DFT results

## AuPd<sub>4</sub>Sb [R-3m]
r²SCAN results
calculated band gap: 0.00 eV

## Co<sub>3</sub>Ni [P6<sub>3</sub>/mmc], pressure: 8 GPa
MS0 results
calculated band gap: 0.00 eV

## MgNb2O6 [P-31m], on the lattice of MgV2O6
evGW0@PBEsol results
calculated band gap: 5.04 eV
experiment: unstrained MgNb2O6 (Pbcn): optical gap = 4.2 eV (single crystal, 15 K, optical absorption edge)

## PbCd4Se5 [I-4]
PBEsol results
calculated band gap: 1.45 eV

## double perovskite Sr<sub>2</sub>AlTaO<sub>6</sub>, +1.5% isotropic strain within the (110) plane
r2SCAN0 results
calculated band gap: 6.08 eV

## W<sub>4</sub>Ir<sub>2</sub>PtAg [Pmm2]
r2SCAN-L results
calculated band gap: 0.00 eV

## body-centered cubic V, -1% isotropic strain within the (111) plane
HSE06 results
calculated band gap: 0.00 eV
experiment: unstrained V (Im-3m): band gap = 0 eV (a metal, no gap)

## HfSiO<sub>4</sub> [Pmmm]
PBEsol results
calculated band gap: 1.89 eV
experiment: HfSiO4 (amorphous): band gap = 6.0 eV

## W<sub>6</sub>Ni<sub>7</sub> [R-3m], +1.5% isotropic strain within the (0001) plane
WC results
calculated band gap: 0.00 eV

## VRh<sub>3</sub> [Pm-3m], +2.4% isotropic strain within the (111) plane
WC results
calculated band gap: 0.00 eV

## CsTl<sub>2</sub>NbTe<sub>4</sub> [I-42m]
HSE06 results
calculated band gap: 2.31 eV

## TiRu<sub>5</sub>Al<sub>4</sub> [P4/mmm], pressure: 2.5 GPa
HSE06 results
calculated band gap: 0.00 eV

## W<sub>2</sub>SnS<sub>6</sub> [P3m1], (0001) plane strained biaxially by -3%, remaining dimensions unchanged
HSE06+D3(BJ) results
calculated band gap: 0.43 eV

## HfV<sub>2</sub>SiC<sub>4</sub> [P3m1], pressure: 4 GPa
TM results
calculated band gap: 0.00 eV

## HfZr<sub>2</sub>Zn<sub>3</sub> [P4/mmm]
PBEsol results
calculated band gap: 0.00 eV

## InVO<sub>4</sub> [I4<sub>1</sub>/a], strained +3% in shear between [100] and [001]
HSE06 results
calculated band gap: 3.20 eV